First-principles data

formula; symmetry; case; method; remark; result; experimental value
MnFeCo2Ni4; Pmm2; -; PBE; -; net spin moment 1.42 μB/atom; -
Sr2TiSnO6; #123; pressure: 2 GPa; vdW-DF-C09; -; theoretical bandgap 1.94 eV; -
Pd6GeSi2; #174; +2% axial strain in the [0001] direction; PBE+SOC; doubtful: the k-mesh, or the interpolation on it, may be too coarse; density of states within about 0.2 eV of the Fermi energy 0.219 states/eV per atom; -
TaNbC2; P-6m2; at 20 GPa; PET-OMAD-S (machine-learned potential); -; volume 12.0 Å³/atom; -
ordered In0.5Al0.5As0.5Sb0.5; #115; -; PBEsol+D3(BJ); -; E_f -0.11 eV/atom; -
Mn2GaAl2Pb; #99; -; r²SCAN+rVV10; doubtful: it includes the strain energy of another functional's geometry; E_f 0.01 eV/atom; -
CdSnO2; #99; pressure: 1 GPa; r²SCAN+D3(BJ); -; relative volume variation -2.702 %; -
CuZnSSe; P3m1; +2% biaxial strain in the (10-10) plane, other dimensions held; PBEsol; -; "density of states within about 0.2 eV of the Fermi energy 0.506 states/eV per atom; ⟨vF⟩ 3.706 10⁵ m/s"; -
B-phase vanadium dioxide; -; -; SCAN; doubtful: it includes the strain energy of another functional's geometry; E_f -2.67 eV/atom; VO2 (II): formation enthalpy = -721 kJ/mol, or -2.49 eV/atom (298 K)
Ba2PbHfO6; Fm-3m; on the lattice of Ba2PbTiO6; PW91; doubtful; hole effective mass mh* harmonically averaged over directions 1.242 m_e; -
ordered ZrSi0.5Ge0.5O4; #47; under biaxial strain of -0.5% in the (010) plane; rigid-ion Morse (force field); -; volume 10.9 Å³/atom; -
Sc2AlN3; #139; under biaxial strain of -2.4% in the (110) plane; LDA; -; "energy difference ΔE with respect to the unstrained lattice 20.80 meV/atom; mean biaxial stress (tension positive) -14.20 GPa"; -
ordered W0.5Mo0.5; #65; under biaxial strain of +0.75% in the (010) plane; PBE; without LO-TO splitting; ω_max(Γ) 238 cm-1; -
ordered Cd0.5Zn0.5S0.5Se0.5; #156; -; RPBE+U; -; lowest optical phonon frequency at Γ (imaginary shown as negative) 47.88 cm-1; -
Si2GeC; #8; pressure: 8 GPa; PBE+D3; -; volume 14.3 Å³/atom; -
TaTi3Si4; Pmmm; -; LDA; -; density of states within about 0.2 eV of the Fermi energy 0.565 states/eV per atom; -
ordered In0.5Sc0.5N; #156; pressure: 12 GPa; GW (G0W0 from PBE); -; theoretical minimum direct band gap 1.693 eV; -
In2NiAg2Cu7; #25; -; LDA; -; density of states within about 0.4 eV of the Fermi energy 0.365 states/eV per atom; -
H12CuPbN2O6; P-1; -; HSE06; -; theoretical bandgap 3.02 eV; -
Cs4Si3S3; #42; -; r2SCAN; -; "a-axis lattice constant 8.566 angstrom; lattice parameter b 10.57 angstrom; unit-cell edge length c 15.84 angstrom; ρ 3.298 g/cc; average nearest-neighbor distance ⟨dNN⟩ 2.761 angstrom"; -
PtPdNi2Si4; #6; under biaxial strain of +2.4% in the (001) plane; PBE; -; volume 14.0 Å³/atom; -
CSi3; #156; -; PBE; -; "density of states at the Fermi level 0.211 states/eV per atom; ⟨vF⟩ 4.937 10⁵ m/s"; -
La2Co3; #64; -; PBEsol; -; volume 18.2 Å³/atom; volume = 19.59 Å³/atom (diffraction)
ScCrB4; #47; -; MACE-MPA-0 (machine-learned potential); -; E_f -0.63 eV/atom; -
ordered Mg0.5Cd0.5Al0.5Ga1.5Se4; #160; -; LDA; -; hole effective mass mh* harmonically averaged over directions 0.623 m_e; -
CoBC; #187; pressure: 3 GPa; PBE; -; volume 7.6 Å³/atom; -
monoclinic zirconia; -; -; r2SCAN; doubtful: it includes the strain energy of another functional's geometry; energy difference ΔE with respect to the fluorite structure -55.77 meV/atom; -
ZrZn3; I4/mmm; -; PBEsol; -; E_f -0.23 eV/atom; -
TiNi3; #221; cell parameters taken from FeNi3; SevenNet-0 (machine-learned potential); -; "longitudinal sound velocity vl (polycrystalline) 6.472 km s⁻¹; vt (polycrystal) 2.991 km s⁻¹; ΘD (elastic) 450.5 K"; -
ordered In0.2Ga0.6Al0.2P; #160; -; LAK; -; hole effective mass mh* harmonically averaged over directions 0.368 m_e; -
BaPbTi2O6; #38; under biaxial strain of +0.75% in the (001) plane; PBE; -; "hole effective mass mh* harmonically averaged over directions 1.458 m_e; energy difference ΔE with respect to the unstrained lattice 1.393 meV/atom; mean biaxial stress (tension positive) 2.288 GPa"; -
Au2AgSn; Amm2; +4.5% uniaxial strain along [001]; PBEsol; doubtful; energy difference ΔE with respect to the unstrained lattice 2.518 meV/atom; -